Simulation summary

* Sr₂CN₂F₂ (P3̄m1, no. 164): r²SCAN average volume per atom 16.8 Å^3/atom
* Ba2Ta2O7 (Cmcm): r²SCAN average volume per atom 14.8 Å^3/atom
* fergusonite NbNdO₄: r²SCAN average volume per atom 13.4 Å^3/atom [expt.: volume 13.22 Å³/atom (diffraction)]
* ScFeBa₂O₅ (P2₁/m, no. 11): r²SCAN+U average volume per atom 15.5 Å^3/atom
* La2CoFeO6 (R-3): r²SCAN+U average volume per atom 11.6 Å^3/atom
* NiNdC₂ (Amm2, no. 38): r²SCAN average volume per atom 13.2 Å^3/atom
* Sn₂MnLa₆S₁₄ (P3, no. 143): r²SCAN average volume per atom 24.5 Å^3/atom
* WYN₃ (P2₁/m, no. 11): r²SCAN average volume per atom 15.6 Å^3/atom
* AlOsNbMg (F4̄3m, no. 216): r²SCAN average volume per atom 15.5 Å^3/atom
* ilmenite-type LiAsO₃: r²SCAN average volume per atom 9.5 Å^3/atom [expt.: volume 9.48 Å³/atom (diffraction)]
* double perovskite ReMnBa₂O₆: r²SCAN average volume per atom 13.6 Å^3/atom
* Ba₂P₂TeO₉ (P1̄, no. 2): r²SCAN average volume per atom 15.4 Å^3/atom
* BaBi2F12 (P-1): r²SCAN+rVV10 average volume per atom 14.3 Å^3/atom
* In2Te5 (C2/m): r²SCAN+rVV10 average volume per atom 34.7 Å^3/atom [expt.: In2Te5 (C2/c): volume 35.19 Å³/atom (diffraction)]
* NH₄MnAs₃S₆ (R3, no. 146): r²SCAN average volume per atom 18.4 Å^3/atom [expt.: volume 17.63 Å³/atom (93 K, diffraction)]
* SnAgLaTe₃ (P2₁/m, no. 11): r²SCAN+rVV10 average volume per atom 31.5 Å^3/atom
* VOBr (Pmmn, no. 59): r²SCAN+U+rVV10 average volume per atom 18.0 Å^3/atom [expt.: volume 17.92 Å³/atom (diffraction)]
* SnLaTlBr₆ (P3̄1c, no. 163): r²SCAN+rVV10 average volume per atom 38.1 Å^3/atom
* Li₂KBO₃ (Pnma, no. 62): r²SCAN average volume per atom 11.6 Å^3/atom [expt.: volume 11.82 Å³/atom (diffraction)]
* NaAlF4 (Cmcm): r²SCAN average volume per atom 11.8 Å^3/atom [expt.: volume 11.84 Å³/atom (diffraction)]
* O₂SnF₅ (C2, no. 5): r²SCAN+rVV10 average volume per atom 13.5 Å^3/atom
* ReBa₂LiN₄ (P2₁/m, no. 11): r²SCAN average volume per atom 17.3 Å^3/atom
* SrGa2As2 (P2/m): r²SCAN average volume per atom 24.4 Å^3/atom
* BiLuO₄ (C2/c, no. 15): r²SCAN average volume per atom 12.7 Å^3/atom
* GeS (P2₁/m, no. 11): r²SCAN+rVV10 average volume per atom 21.6 Å^3/atom [expt.: GeS (Pnma): volume 20.54 Å³/atom (diffraction)]
* Sc₂AsS (R3̄m, no. 166): r²SCAN average volume per atom 19.1 Å^3/atom
* SnP₂Se₆ (R3, no. 146): r²SCAN+rVV10 average volume per atom 26.0 Å^3/atom
* GaLiCs₂F₆ (P3̄m1, no. 164): r²SCAN average volume per atom 17.0 Å^3/atom [expt.: volume 17.20 Å³/atom (diffraction)]
* Ni₂BiSr₅O₁₀ (I4/mmm, no. 139): r²SCAN average volume per atom 13.7 Å^3/atom
* SnAgLa₃Se₇ (P6₃, no. 173): r²SCAN+rVV10 average volume per atom 26.5 Å^3/atom
* Mg₃CuO₄ (Cmmm, no. 65): r²SCAN average volume per atom 9.4 Å^3/atom
* Al₂Bi₂SrO₇ (R32, no. 155): r²SCAN average volume per atom 16.6 Å^3/atom